DFT results

## β-quartz silicon dioxide, -1.2% uniaxial strain parallel to [1$\bar{1}$00]
non-SCC DFTB (tight binding) results
strain energy E$_s$: 0.715 meV atom⁻¹
σ$_{uniaxial}$ (tensile > 0): -1.453 GPa

## PbO (space group Pmn21), +0.75% biaxial strain in the (010) plane
rev-vdW-DF2 results
average volume per atom: 19.3 Å3/atom
experimental value: unstrained PbO (P4/nmm): volume 19.63 Å³/atom (78 K, diffraction)

## GeZnO2 (space group P4mm)
LDA results
remark: doubtful
hole effective mass (harmonic mean over directions): 0.926 m₀

## Ge1 O8 Sn1 Ti2 (space group Pmmm), -0.8% uniaxial strain parallel to [001]
GGA-PBEsol results
a-axis lattice constant: 2.991 Å
lattice parameter b: 6.519 Å
cell parameter along the c axis: 6.483 Å
calculated density: 5.453 g/cm³
mean nearest-neighbor separation: 1.944 Å
minimum first-shell distance around Ge: 1.909 Å

## C4 Cs4 Cu1 Rh1 (space group P$\bar{3}$m1), +4.5% (11$\bar{2}$0) biaxial strain
vdW-DF results
remark: doubtful
hole effective mass (harmonic mean over directions): 5.601 m₀

## Mo1 O4 W1, 2D slab
HSE06@PBE results
electron affinity: 4.90 eV

## Cu7 In1 O4 (space group P2/m)
GGA-PBE results
average volume per atom: 14.7 Å3/atom

## Ba1 Li2 S2 (space group P$\bar{3}$m1)
GGA-PBEsol results
average volume per atom: 22.0 Å3/atom

## As4 I1 N1 (space group P3m1)
LDA results
N(E) within ~0.4 eV of E$_F$: 0.325 states/eV per atom

## BST 50/50 (space group Fm$\bar{3}$m)
rigid-ion Morse (force field) results
Hill shear modulus: 91.67 GPa
Young's modulus E in the Hill approximation: 232.1 GPa
c$_{11}$: 239.3 GPa
c$_{12}$: 128.3 GPa
c$_{44}$: 128.3 GPa
Poisson's ratio (Voigt–Reuss–Hill average): 0.266

## Bi2 Ge1 Te4, 2D slab, -1% in-plane uniaxial strain perpendicular to the shortest lattice vector
GGA-PBE results
remark: doubtful
electron affinity: 4.26 eV

## Au1 Cl2 Na1 (space group Amm2)
PET-OMAD-S (machine-learned potential) results
remark: without LO-TO splitting
ω$_{max}$(Γ): 200 cm⁻¹

## In1 Y1 Zn1 (space group Imma)
r²SCAN results
N(E) within ~0.2 eV of E$_F$: 0.716 states/eV per atom

## h-boron nitride (space group P6$_3$/mmc)
LDA results
computed E$_g$^dir: 3.379 eV
experimental value: BN (hexagonal (h-BN), P63/mmc): smallest direct gap 6.45 eV (film, doped, 300 K, photocurrent excitation spectroscopy)

## Ag1 Cl2 Cu1 (space group P3m1), at 6 gigapascals
GFN1-xTB (tight binding) results
softest optical mode frequency at q = 0 (negative if unstable): 20.15 cm⁻¹

## C1 Pb1 Si3 (space group C2/m), at 4 gigapascals
LDA results
average volume per atom: 16.5 Å3/atom

## WC-type tantalum monoarsenide, (0001) in-plane biaxial strain of +3%, no out-of-plane cell relaxation
rSCAN results
computed bandgap: 0.00 eV

## MnCoPdFe (space group P4mm)
GGA-PBE results
computed bandgap: 0.00 eV

## Ge5 N8 Si1 (space group Pm), +1% (001) biaxial strain
GGA-PBE results
maximum first-shell bond length around germanium: 1.901 Å
out-of-plane strain normal to (001): -0.811 %

## Co3Cu3Ni2 (space group Pmm2), on the lattice of Co3Pd3Ni2
LDA results
N(E) within ~0.2 eV of E$_F$: 1.349 states/eV per atom
spin polarisation near the Fermi level: -70.69 %
largest single-site spin moment (m$_{max}$): 1.656 Bohr magnetons

## Na3 P1 S2 Se2 (space group P2$_1$)
LAK results
hole effective mass (harmonic mean over directions): 0.907 m₀

## Ba2 O6 Pb1 Zr1 (space group Fm$\bar{3}$m)
GGA-PBEsol results
Poisson's ratio (Voigt–Reuss–Hill average): 0.266
longitudinal sound speed in the polycrystalline material: 5.797 km/s
transverse elastic wave velocity in the polycrystal: 3.275 km/s
θ$_D$ from the mean sound velocity: 439.0 K

## La2 Nb1 O7 Sc1 (space group Ama2)
GGA-PBE results
computed E$_g$^dir: 3.456 eV

## Bi2 S1 Te2 (space group R$\bar{3}$m), (0001) in-plane biaxial strain of +3.6%, no out-of-plane cell relaxation
HSE results
computed bandgap: 0.35 eV
experimental value: unstrained Bi2 S1 Te2 (R-3m): band gap 0.22 eV (polycrystal, from the Seebeck coefficient against temperature)